First-principles data

- ferric selenite in P6_3/m, No. 176: r2SCAN0 formation energy from the elements -1.24 eV per atom [experimental value: Fe2(SeO3)3 (phase not stated): formation enthalpy -1706.2 kJ/mol (298 K)]
- LiV3O8 in P21/m: optB86b-vdW formation energy from the elements -2.46 eV per atom
- EuPd2Si2 in I4/mmm, No. 139: B3LYP formation energy from the elements -0.73 eV per atom
- B2 ZrRu in Pm-3m, No. 221: SCAN formation energy from the elements -0.79 eV per atom [experimental value: formation enthalpy -137 kJ/mol (calorimetry)]
- antimony telluroiodide in C2/m, No. 12: optB86b-vdW formation energy from the elements -0.23 eV per atom [experimental value: formation enthalpy -55.9 kJ/mol (at 298 K, by electromotive force measurements)]
- zincblende mercury telluride: PBE0 formation energy from the elements -0.29 eV per atom [experimental value: formation enthalpy -32.2 kJ/mol, or -0.167 eV/atom (cubic, 298 K)]
- Ce15B8N25 in R-3c: B3LYP formation energy from the elements -1.43 eV per atom
- phosphorus pentaselenide in P2_1/c, No. 14: RPBE (remark: it relaxed far from the starting structure) formation energy from the elements -0.05 eV per atom
- AuTeI in P2_1/c, No. 14: PBE+D3 formation energy from the elements -0.07 eV per atom
- B19 TiPd: r2SCAN+D3 formation energy from the elements -0.56 eV per atom
- BaHgSe2 in Pmc2_1, No. 26: LDA formation energy from the elements -1.18 eV per atom
- rock-salt AgBr in Fm-3m: revTPSS formation energy from the elements -0.23 eV per atom [experimental value: formation enthalpy -99.5 kJ/mol (298 K)]